Simulation summary

Pb3SnO4 [I4mm] by HSE03 -> computed band gap 1.32 eV
ordered GaSb0.75As0.25 [P-43m, no. 215], +2% [001] uniaxial strain, lateral dimensions fixed by PBEsol -> computed band gap 0.00 eV; vs expt.: unstrained GaSb0.75As0.25 (alloy, F-43m): band gap 0.68 eV (polycrystal, 300 K, optical)
Cd5BeS3Se3 [P3m1, no. 156] by HSE06 -> computed band gap 1.69 eV
ordered In0.5Ga0.5N [Cm, no. 8], uniaxially strained by -4.5% along [001] by HSE06@PBE -> computed band gap 1.52 eV; vs expt.: In0.5Ga0.5N (alloy, wurtzite, P63mc): band gap 1.75 eV (film, 295 K, optical absorption)
ordered Ge2.5Sn0.5N4 [Pm, no. 6] by HSE06 -> computed band gap 2.72 eV
ScCu2InO4 [C2/m, no. 12], uniaxially strained by +0.75% along [001] by GLLB-SC -> computed band gap 2.70 eV
sinoite (disilicon dinitride oxide), uniaxially strained by -1.2% along [100] by GLLB-SC -> computed band gap 8.30 eV
RhPtO4 [Pmmm, no. 47], (001) in-plane biaxial strain of +1.2% by optB88-vdW -> computed band gap 0.00 eV
YGaN2 [P-4m2, no. 115], same cell size and shape as ScGaN2 by PBE -> computed band gap 0.60 eV
ordered Sn0.1Si0.9 [I-4m2, no. 119] by LDA -> computed band gap 0.20 eV
ordered MoS1.5Te0.5, isolated sheet, biaxial in-plane strain ε = -1.5% by HSE06@PBE -> computed band gap 1.96 eV
ZnMnTe2 [P-3m1, no. 164] by PBE (remark: not the ground state) -> computed band gap 0.00 eV; vs expt.: ZnMnTe2 (alloy, F-43m): optical gap 2.0 eV (UV-vis-NIR absorption edge)
anatase-type tin(IV) oxide [I41/amd, no. 141], uniaxially strained by +1% along [001] by GW (G₀W₀@PBE) -> computed band gap 3.40 eV; vs expt.: unstrained SnO2 (tetragonal, P42/mnm): band gap 3.6 eV
AlBN2 [P-4m2], +2% biaxial strain in the (100) plane, other dimensions held by PBEsol+D3 -> computed band gap 2.84 eV
SnSi11 [R3, no. 146], same cell size and shape as GeSi11 by r2SCAN -> computed band gap 0.48 eV
Al3PAsSb [Cm, no. 8], (001) in-plane biaxial strain of +4.5% by GW (G₀W₀@PBE) -> computed band gap 1.40 eV
ordered Na0.25Li0.75H [Pmmm, no. 47] by HSE06@PBE -> computed band gap 4.35 eV
ordered W0.75Mo0.25O3 [P4, no. 75], (001) in-plane biaxial strain of +1% by PBEsol -> computed band gap 0.43 eV
ordered WS0.5Se1.5 [P3m1, no. 156] by HSE06@PBE -> computed band gap 1.23 eV
hexagonal trilithium phosphide [P63/mmc, no. 194], (11-20) in-plane biaxial strain of +0.5% by HSE06 -> computed band gap 1.37 eV
GeSiO4 [Fmmm], at 8 GPa by HSE06@PBE -> computed band gap 6.54 eV
NaTlIn2C2 [P-6m2, no. 187] by PBE -> computed band gap 0.00 eV
NaNdS2 [R-3m], +1% biaxial strain in the (0001) plane, other dimensions held by PBE -> computed band gap 0.40 eV
InGaPAs [R3m], +1% biaxial strain in the (0001) plane, other dimensions held by PBEsol -> computed band gap 0.00 eV
Ba2SI2 [Ibam], -3% uniaxial strain along [010] by PBE+D3 -> computed band gap 2.88 eV
WSeTe [P63mc, no. 186] by optB88-vdW -> computed band gap 0.82 eV
GeSiN2O [P21, no. 4] by PBE+U -> computed band gap 3.68 eV
MoSn3S8 [R-3m, no. 166], +2.4% biaxial strain parallel to (0001), zero out-of-plane strain by PBE -> computed band gap 0.00 eV
24R-SiC [R3m], +1.5% biaxial strain in the (0001) plane by SCAN -> computed band gap 1.98 eV; vs expt.: unstrained SiC (24-layer polytype, R3m): band gap 2.73 eV (optical)
TiSn3S2Se6 [P3m1, no. 156], under an applied pressure of 3 GPa by r2SCAN (remark: doubtful: the gap is so narrow that the bands may be crossed or inverted) -> computed band gap 0.13 eV
AlBiFe2O6 [R3, no. 146], same cell size and shape as ScBiFe2O6 by revTPSS -> computed band gap 0.81 eV
L12 ScGa3 [Pm-3m], on the lattice of ScAl3 by vdW-DF-C09 -> computed band gap 0.00 eV; vs expt.: unstrained ScGa3 (Pm-3m): band gap 0 eV (a metal, no gap)